Calculated properties

With PBEsol, we obtain for VNiAs (P-62m, No. 189) (remark: doubtful: the average over energy may be far from the value at the Fermi level itself, and can even change the other way) a mean density of states in a window of roughly ±0.2 eV centred on EF of 1.042 states/eV per atom.
Calculations on Hf2Si3C5 (Imm2, No. 44) with PET-OMat-S (machine-learned potential) yield a wavenumber of the lowest-lying optical phonon at the Brillouin zone centre (negative if imaginary) of 99.85 1/cm.
Calculations on ordered GeAs0.25P0.75 (I4mm, No. 107) with PBEsol yield a volume of 18.1 A^3/atom.
Calculations on MgGeN2 (magnesium germanium nitride) (R-3m, No. 166) (+3% biaxial strain in the (10-10) plane) with N12 yield a strain energy per atom of 21.08 meV/atom and a mean in-plane stress (negative in compression) of 11.76 GPa.
With rVV10, we obtain for SbSe2S3F (P1, No. 1) (remark: without LO-TO splitting) a top zone-centre optical mode of 402 1/cm.
In experiments on unstrained TaO (Fm-3m), the volume is 10.81 Å³/atom (diffraction). With LDA, we obtain for TaO (tantalum monoxide) (P4/nmm, No. 129) (-1.2% uniaxial strain along [001]) a volume of 11.0 A^3/atom.
Calculations on K2TeO3 (P321) with MACE-MPA-0 (machine-learned potential) (remark: without LO-TO splitting) yield a top zone-centre optical mode of 722 1/cm.
With r2SCAN, we obtain for CsSrCO3F (P-6m2, No. 187) (-0.75% biaxial strain in the (11-20) plane) a wavenumber of the lowest-lying optical phonon at the Brillouin zone centre (negative if imaginary) of 91.20 1/cm, a mean clamped-ion dielectric constant of 2.457 and a directionally averaged long-wavelength refractive index of 1.567.